Computed values

YInGa₄Al₂N₈ [Cm] / BLYP / cell volume per atom: 13.3 Å^3/atom
ordered In₀.₂₅Ga₀.₇₅As₀.₇₅Sb₀.₂₅ [Cm] / SevenNet-l3i5+D3(BJ) (machine-learned potential) / cell volume per atom: 25.6 Å^3/atom
ordered Ti₀.₅Zr₀.₅O₂ [I-4m2] / vdW-DF2 / cell volume per atom: 13.7 Å^3/atom
TiGe₂O₆ [C2] / PET-OMAD-S+D3(BJ) (machine-learned potential) / cell volume per atom: 14.3 Å^3/atom
Ba₂ZrSnO₆ [Fm-3m] / r²SCAN / cell volume per atom: 14.5 Å^3/atom
PdMg₃ [Pm-3m] / GGA-PBEsol / cell volume per atom: 18.0 Å^3/atom [experiment: PdMg3 (P63cm): volume 19.39 Å³/atom (293 K, diffraction)]
Ba2SnGe5 [Amm2] / PET-OMAD-S (machine-learned potential) / cell volume per atom: 25.7 Å^3/atom
ordered CdSe₀.₇₅S₀.₂₅ [P-43m] / GGA-PBE / cell volume per atom: 28.9 Å^3/atom
β-Ga2O3 [C2/m] / SevenNet-0 (machine-learned potential) / cell volume per atom: 11.0 Å^3/atom [experiment: volume 10.44 Å³/atom (273 K, diffraction)]
ordered Mg₀.₇₅Cd₀.₂₅O [Pm-3m] / GGA-PBE / cell volume per atom: 10.9 Å^3/atom
LuAlGa2O6 [Cm] / GGA-PBEsol / cell volume per atom: 11.8 Å^3/atom
ordered In₀.₈Ga₀.₂Sb₀.₄As₀.₆ [Cm] / GGA-PBEsol / cell volume per atom: 29.5 Å^3/atom